First-principles data

B2PN in P-4m2, no. 115 / DFT-PBEsol / calculated Eg 0.3 eV
3C-silver / SevenNet-0 (machine-learned potential) / mean atomic volume 18 Å³ per atom [experimental value: volume 17.05 Å³/atom (293 K, diffraction)]
TlLuTe2 in I4/mcm, no. 140 / WC / calculated Eg 0.9 eV
AgTi3 in Pm-3m, no. 221 / DFT-PBEsol / mean atomic volume 16 Å³ per atom [experimental value: AgTi3 (P4/mmm): volume 17.31 Å³/atom (diffraction)]
bazirite (barium zirconium silicate) / HSEsol / calculated lowest direct bandgap 6.427 eV
LiCuS2 in Pnnm, -4.5% biaxial strain in the (010) plane / vdW-DF2 / mean atomic volume 18 Å³ per atom
NbZr2N3 in P-3m1, no. 164, (11-20) in-plane biaxial strain of +1.2% / PET-OMAD-S (machine-learned potential) / strain energy Es 4.542 meV per atom / average in-plane stress (tensile positive) 5.301 GPa
Ti4WC5 in R-3m, no. 166, uniaxially strained by +2.4% along [0001] / DFT-PBE / mean atomic volume 10 Å³ per atom
BiInAu10 in C2, no. 5 / DFT-PBEsol / mean atomic volume 18 Å³ per atom
SnSiSb2 in R3m / DFT (LDA) / mean atomic volume 33 Å³ per atom
Mg3SeTe2 in Imm2, no. 44, (010) in-plane biaxial strain of +2.25% / CHGNet 0.3.0 (machine-learned potential) (remark: without LO-TO splitting) / highest-frequency Γ mode without LO–TO splitting 223 cm⁻¹
TaSbO5 in I4mm / r2SCAN+rVV10 (remark: doubtful) / mh* (harmonic average over directions) 1.439 m_0
zinc-blende SiGe in F-43m, +2.4% biaxial strain in the (110) plane / DFT-PBE / strain energy Es 13.31 meV per atom / average in-plane stress (tensile positive) 3.884 GPa
ZnFe3 in Pm-3m, no. 221 / DFT (LDA) / mean atomic volume 11 Å³ per atom
Sr2PbZrO6 in Fm-3m, at 5 GPa / DFT-PBEsol (remark: without LO-TO splitting) / highest-frequency Γ mode without LO–TO splitting 839 cm⁻¹
ordered Ga0.5Al0.5P in R3m, no. 160, uniaxially strained by -3% along [1-100] / PET-OMAD-S (machine-learned potential) / strain energy Es 6.739 meV per atom / uniaxial tensile stress (negative in compression) -3.493 GPa
anatase vanadium dioxide, at the lattice parameters of NbO2 / WC / magnetization M 0.3 μB/atom
MgRuP2 in R3m, at 4 GPa / DFT-PBE / mean density of states in a window of roughly ±0.2 eV centred on EF 0.830 states/eV per atom / mean magnitude of the group velocity on the Fermi surface 3.510 10⁵ m/s
ordered Sc0.25Ga0.5Al0.25N in Cm, no. 8 / PET-MAD-S 1.6 (machine-learned potential) / formation enthalpy -1.2 eV per atom
Al6AgCo3Pt2 in P-3m1, no. 164 / DFT-PBEsol / calculated Eg 0.0 eV
ordered Mg0.8Zn0.2Se in C2/m, no. 12 / DFT (r2SCAN) / mh* (harmonic average over directions) 0.552 m_0
ordered PbMo0.5W0.5O4 in I-4, no. 82, uniaxially strained by -3% along [110] / DFT-PBEsol / mean atomic volume 15 Å³ per atom
Zr2CN in P4/mmm / PET-MAD-S 1.6 (machine-learned potential) (remark: without LO-TO splitting) / highest-frequency Γ mode without LO–TO splitting 476 cm⁻¹
ordered LaAl0.5Ga0.5O3 in R-3, no. 148, P = 20 GPa / DFT-PBE / CBM effective mass 1.12 m_0